When rock-salt neptunium monosulfide is calculated with LDA, the Debye characteristic temperature from elastic data is 274.4 K.
When MgZnLa2Ge2 (Immm) is calculated with PBEsol, the Debye characteristic temperature from elastic data is 293.3 K.
When Li3AcAs2 (P-3m1) is calculated with PBEsol, the Debye characteristic temperature from elastic data is 320.5 K.
We ran PBEsol on Ag₂ClI (P3m1, No. 156) and found that its Debye characteristic temperature from elastic data is 99.28 K.
We ran PBEsol+D3(BJ)-ATM on CaOF (C2/m) and found that its Debye characteristic temperature from elastic data is 527.6 K.
When Ta₅Nb₃N₆ (C2/m, No. 12) is calculated with HSE06, the Debye characteristic temperature from elastic data is 551.6 K.
When AlBSb₂ (R3m, No. 160) is calculated with PBEsol, the Debye characteristic temperature from elastic data is 321.4 K.
When SrZn₂O₃ (Immm, No. 71) is calculated with vdW-DF-cx, the Debye characteristic temperature from elastic data is 457.3 K.
When rutile niobium dioxide is calculated with SevenNet-l3i5 (machine-learned potential), the Debye characteristic temperature from elastic data is 539.4 K. Measurements on NbO2 (I41/a) find a Debye temperature of 591 K (single crystal, 295 K, from elastic constants, ultrasonic pulse transit times).
When KGaPbS₄ (I-4, No. 82) is calculated with r²SCAN, the Debye characteristic temperature from elastic data is 173.1 K.
We ran r²SCAN on SrNi₃B (Imma, No. 74) and found that its Debye characteristic temperature from elastic data is 387.3 K.
When LuZn₂SbO₆ (R3, No. 146) is calculated with PBEsol, the Debye characteristic temperature from elastic data is 448.6 K.